Ta2O5 (#139)
functional: RPBE
formation energy: -2.67 eV/atom
lab value: Ta2O5 (β, orthorhombic): formation enthalpy -2045.3 kJ/mol, or -3.0283 eV/atom

ScInN2 (#166), at 8 GPa
functional: PBE
static dielectric constant: 39.4

Rb4CrS4 (#215)
functional: PBEsol
density: 3.124 g/cm³
mean distance to the nearest neighbour: 2.673 Å
lattice constant a: 6.522 Å
mean distance from the Cr site to its 4 nearest neighbours: 2.192 Å

Cs2SnI6 (#225)
functional: PBE
volume: 48.6 Å³/atom
lab value: volume 43.67 Å³/atom (293 K, diffraction)

Li6CSe (#187)
functional: PET-OMat-S (machine-learned potential)
formation energy: -0.26 eV/atom

NaLaZr2O6 (P4/mmm)
functional: r²SCAN
volume: 13.9 Å³/atom

vacancy-ordered double perovskite Rb2PtBr6 (#225), on the lattice of K2PtBr6
functional: PBEsol
electron effective mass: 0.39 m_e

MgHfSb2 (R-3m)
functional: PET-OMAD-S (machine-learned potential)
bulk modulus: 63 GPa

SnZnO2 (#11)
functional: r2SCAN+rVV10
calculated smallest direct gap: 1.734 eV

Ga2NP (#156), on the lattice of Al2NP
functional: PET-OMAD-S (machine-learned potential)
lowest optical phonon at the zone centre (negative if imaginary): 87.93 cm⁻¹

CuAlGeSe4 (I-4), -1% biaxial strain in the (100) plane
functional: PBEsol
lattice constant c: 10.54 Å
density: 5.054 g/cm³
mean distance to the nearest neighbour: 2.399 Å
shortest distance from Ge to its first shell of neighbours: 2.395 Å
longest distance from Ge to its first shell of neighbours: 2.398 Å
strain normal to the (100) plane: 0.984 %
lab value: unstrained CuAlGeSe4 (I-4): a = 5.565, c = 10.682 Å (295 K, powder X-ray diffraction); unstrained CuAlGeSe4 (tetragonal): density 4.76 g/cm³ (calculated from lattice parameters, X-ray)

SnO, two-dimensional structure
functional: SCAN
ionization potential: 5.65 eV

ZrYAg6 (R-3m)
functional: SevenNet-l3i5 (machine-learned potential)
remark: without LO-TO splitting
highest zone-center phonon: 155 cm-1

SnPb3Se2Te2 (#12)
functional: PET-OMAD-S (machine-learned potential)
shear modulus (Hill average): 22.43 GPa
Young's modulus (Hill average): 57.53 GPa
Poisson's ratio (Hill average): 0.282
longitudinal speed of sound in a polycrystal: 3.058 km/s
transverse speed of sound in a polycrystal: 1.685 km/s
elastic Debye temperature: 179.3 K

Mg2GeSiO6 (#146), R3 order with 100% unlike pairs
functional: PBE
lattice constant a: 4.968 Å
lattice constant c: 12.98 Å
density: 4.404 g/cm³
mean distance to the nearest neighbour: 1.862 Å

sphalerite ZnSe, +3% biaxial strain in the (001) plane
functional: Stillinger-Weber (force field)
remark: without LO-TO splitting
highest zone-center phonon: 333 cm-1
lab value: unstrained ZnSe (zinc blende, F-43m): highest zone-centre phonon 205 cm⁻¹ (powder, 300 K, Raman scattering)